First-principles data

| compound | space group | system | theory | theoretical QP gap at the G0W0 level [eV] | measured |
|---|---|---|---|---|---|
| CdBeO2 | I-42d | - | G0W0@r2SCAN | 3.42 | - |
| Mg3CdTe4 | P-4m2 | atoms: as cut | G0W0@r2SCAN | 3.39 | Mg3CdTe4 (alloy, F-43m): band gap 2.8 eV (film) |
| delta′-SrSiO3 | P21/c | - | G0W0@r2SCAN | 7.85 | - |
| Ag3Sn2Si3P6 | I-43m | - | G0W0@r2SCAN | 0.52 | - |
| CdZn3Se4 | I-42m | - | G0W0@r2SCAN | 2.41 | CdZn3Se4 (alloy, F-43m): band gap 2.46 eV (film, 15 K, photoluminescence) |
| Cd4SeS3 | P-43m | - | G0W0@r2SCAN | 2.13 | - |
| Ca5ZnO6 | C2/m | - | G0W0@r2SCAN | 5.81 | - |
| Li2Tl2GeTe4 | Fmm2 | - | G0W0@r2SCAN | 1.31 | - |
| Mg3CdS4 | P-43m | - | G0W0@r2SCAN | 4.55 | - |
| Sr6YGa(BO3)6 | R-3 | - | G0W0@r2SCAN | 7.65 | - |
| SrHgAs2O7 | P-1 | - | G0W0@r2SCAN | 3.94 | - |
| Cd4ZnTe5 | I-4 | - | G0W0@r2SCAN | 1.90 | Cd0.8Zn0.2Te (alloy, F-43m): optical gap 1.57 eV (300 K, transmission cut-on energy, optical transmission) |
| Y3Sn6N11 | P4bm | - | G0W0@r2SCAN | 2.07 | - |
| InGeSe | R-3m | - | G0W0@r2SCAN | 0.79 | - |
| Rb2SnAs2Se6 | P-3 | - | G0W0@r2SCAN | 1.46 | - |
| Rb2HgSe2 | Pbam | - | G0W0@r2SCAN | 3.60 | - |